Calculated properties

NiAg₂Cu₄(112̄0) surface (R3m, no. 160), film 4.0 angstroms in thickness by HSEsol -> largest atomic spin magnetic moment 0.935 Bohr magnetons
CrPS4 (C2/m) by LDA -> largest atomic spin magnetic moment 2.528 Bohr magnetons; vs lab value: ordered moment = 2.8 μB (for Cr, 3 K, neutron powder diffraction)